{"formula": "Ti3Cu2Al2 intermetallic", "sg": "I4mm", "case": "Pt(Cu) center (site 2 of 2), x_Pt = 25%", "xc": "r2SCAN meta-GGA", "density of states within about 0.4 eV of the Fermi level [states/eV per atom]": 0.671}
{"formula": "Al2Cu intermetallic", "sg": "Cmcm", "case": "(010) slab, slab thickness = 17.5 Å", "xc": "DFT (PBEsol)", "surface energy [J/m2]": 1.28}
{"formula": "MgO", "sg": "Pm-3n", "case": "neutral H interstitial, 24-atom cell", "xc": "mBJ", "largest spin moment on one atom [μB]": 0.023}
{"formula": "CdI2-type PtSe2", "case": "neutral Se(Pt) center, -1.5% biaxial (0001) strain, 27-atom supercell, Pt-rich conditions", "xc": "MACE-MPA-0 (machine-learned potential)", "remark": "doubtful: it includes the strain energy of another functional's geometry", "formation energy [eV]": 2.58}
{"formula": "Ge7Si", "sg": "P3m1", "case": "Ga substituting for Ge (site 2 of 7), 14.3% Ga", "xc": "B3LYP", "theoretical gap between filled and empty levels [eV]": 0.000}
{"formula": "WSSe", "case": "ultrathin sheet", "xc": "DFT-LDA", "remark": "doubtful", "electron affinity [eV]": 3.60}
{"formula": "Ti2NbN3 (titanium niobium nitride)", "sg": "Immm", "case": "(001) slab, slab thickness = 13.7 Å", "xc": "DFT (PBE)", "mean distance to the nearest neighbour [Å]": 2.100, "distance between the film's outermost nuclei [Å]": 12.24, "shortest distance between two atoms [Å]": 2.011}
{"formula": "AgGaTe2 (silver gallium telluride)", "sg": "I-42d", "case": "Ti(Ga) center, 1 out of 8", "xc": "r2SCAN meta-GGA", "lattice constant a [Å]": 6.356, "lattice constant c [Å]": 12.21, "mean distance from the doped site to its 4 nearest neighbours [Å]": 2.687, "change in volume per atom [%]": 0.591}
{"formula": "ordered InSe0.75S0.25", "sg": "Cm", "case": "ultrathin sheet, 1L", "xc": "PBE+D3(BJ)", "formation energy [eV/atom]": -0.44}
{"formula": "Fe2GeSi", "sg": "P21", "case": "(001) surface, 9.2 Å film", "xc": "DFT (PBE)", "mean distance to the nearest neighbour [Å]": 2.332, "distance between the film's outermost nuclei [Å]": 8.728, "shortest distance between two atoms [Å]": 2.269}
{"formula": "Zr3Ge3N8", "sg": "C2", "case": "Ga(Ge) center (site 2 of 2), 1 out of 6", "xc": "HSEsol", "theoretical widest gap near the Fermi level [eV]": 2.061, "theoretical gap between filled and empty levels [eV]": 0.280, "net spin moment of the cell [μB]": 1, "largest spin moment on one atom [μB]": 0.259}
{"formula": "NiCuAl4", "sg": "P3m1", "case": "Ge substituting for Al (next to 3 Ni), 1 in 16", "xc": "r2SCAN meta-GGA", "lattice constant a [Å]": 2.762, "lattice constant c [Å]": 12.54, "mean distance from the doped site to its 3 nearest neighbours [Å]": 2.451, "change in volume per atom [%]": 0.196}
{"formula": "CsCl-type TiRu", "xc": "DFT (PBEsol)", "density of states within about 0.2 eV of the Fermi level [states/eV per atom]": 0.263, "mean Fermi velocity [10⁵ m/s]": 6.845}
{"formula": "shcherbinaite (V2O5)", "case": "ultrathin sheet, 1L", "xc": "DFT-LDA", "remark": "doubtful: it includes the strain energy of another functional's geometry", "formation energy [eV/atom]": -2.43}
{"formula": "ZnSiPAs", "sg": "R3m", "case": "Bi(Zn) center, 1 out of 7", "xc": "rev-vdW-DF2", "lattice constant a [Å]": 3.921, "lattice constant c [Å]": 19.38, "mean distance from the doped site to its 4 nearest neighbours [Å]": 2.747, "change in volume per atom [%]": 4.080}
{"formula": "TiNbN2 (titanium niobium nitride)", "sg": "I41/amd", "case": "(001) slab, slab thickness = 10.7 Å", "xc": "DFT (PBEsol)", "mean distance to the nearest neighbour [Å]": 2.089, "distance between the film's outermost nuclei [Å]": 8.853, "shortest distance between two atoms [Å]": 1.973}
{"formula": "Sc3In2N5", "sg": "R-3m", "case": "Al substituting for In, 1 in 6", "xc": "DFT-LDA", "lattice constant a [Å]": 3.180, "lattice constant c [Å]": 38.17, "mean distance from the doped site to its 6 nearest neighbours [Å]": 2.133, "change in volume per atom [%]": -2.281}
{"formula": "vulcanite CuTe", "xc": "rVV10", "formation energy [eV/atom]": -0.01, "measured": "formation enthalpy = -6 kcal/mol (298 K)"}
{"formula": "ScCu3In2O6 (scandium copper indium oxide)", "sg": "C2/m", "case": "neutral H(i) center, supercell size: 36 atoms", "xc": "PBE0", "remark": "doubtful", "theoretical widest gap near the Fermi level [eV]": 2.340}
{"formula": "ordered Zr0.5Ti0.5N(11-20) slab", "sg": "R-3m", "case": "slab thickness = 6.2 Å", "xc": "CHGNet 0.3.0 (machine-learned potential)", "surface energy [J/m2]": 1.26}
{"formula": "Heusler Co2MnSi", "sg": "Fm-3m", "xc": "MACE-MPA-0 (machine-learned potential)", "volume [Å³/atom]": 11.0, "measured": "volume = 11.09 Å³/atom (diffraction)"}
{"formula": "ordered GaTe0.5Se0.25S0.25", "sg": "P3m1", "case": "neutral Ga(Te) center (site 1 of 2), supercell size: 32 atoms", "xc": "PBE+D3(BJ)", "mean outward shift of the defect site's first shell of neighbours [Å]": -0.179, "largest shift of a host atom [Å]": 0.180}
{"formula": "FeTaO4 (iron tantalum oxide)", "sg": "P21/c", "xc": "DFT (PBEsol)", "remark": "not the ground state", "theoretical band gap [eV]": 0.00}
{"formula": "TaNbO5 (tantalum niobium oxide)", "sg": "Pmm2", "case": "Mo(Ta) center (5-fold site), 1 out of 4", "xc": "DFT (PBE)", "lattice constant a [Å]": 3.833, "lattice constant b [Å]": 7.408, "lattice constant c [Å]": 6.244, "mean distance from the doped site to its 5 nearest neighbours [Å]": 1.898, "change in volume per atom [%]": -0.242}
{"formula": "YIn2AlO6", "sg": "R3", "case": "Ce substituting for Y, 14.3% Ce", "xc": "HSEsol", "remark": "doubtful: the step to a band edge, which was taken from another method's bands, may not hold here", "theoretical gap between filled and empty levels [eV]": 0.149}
{"formula": "ordered Hf0.5Zr0.5O2(110) slab", "sg": "I41/a", "case": "slab thickness = 5.4 Å", "xc": "SevenNet-0 (machine-learned potential)", "surface energy [J/m2]": 1.46}
{"formula": "ordered Sn0.5Ge0.5Se", "sg": "Pmc21", "case": "ultrathin sheet, 1L", "xc": "DFT-LDA", "remark": "doubtful", "ionization energy [eV]": 4.57}
{"formula": "CaGaN (calcium gallium nitride)", "sg": "P4/nmm", "case": "(100) slab, slab thickness = 3.5 Å", "xc": "DFT (PBEsol)", "ionization energy [eV]": 2.94}
{"formula": "InGa2PSb2(11-20) slab", "sg": "P3m1", "case": "slab thickness = 8.7 Å", "xc": "PET-MAD-S 1.6 (machine-learned potential)", "surface energy [J/m2]": 0.41}
{"formula": "In2AsSb", "sg": "P3m1", "xc": "PBE+D3", "theoretical band gap [eV]": 0.00, "measured": "InAs0.50Sb0.50 (alloy, zinc blende, F-43m): band gap = 0.11 eV (film, 5 K, magneto-infrared transmission)"}
{"formula": "MgVAs2 (magnesium vanadium arsenide)", "sg": "P63/mmc", "xc": "DFT (PBE)", "density of states within about 0.4 eV of the Fermi level [states/eV per atom]": 0.401, "spin polarisation near the Fermi level [%]": -12.93, "largest spin moment on one atom [μB]": 0.838}
{"formula": "ordered Ge0.5Si0.5O2(001) slab", "sg": "P21", "case": "slab thickness = 14.3 Å", "xc": "optB88-vdW", "ionization energy [eV]": 8.27}